First-principles data

Compound  Case  measured  Theory  Result
C15 Au₂Bi  -  volume 20.87 Å³/atom (diffraction)  r2SCAN  volume 21.5 Å³ per atom
L21 Co₂SnZr (111) surface  terminated by a half layer of Zr over Co  -  r2SCAN  out-of-plane displacement of outer zirconium atoms (positive away from the slab centre) -0.17 Å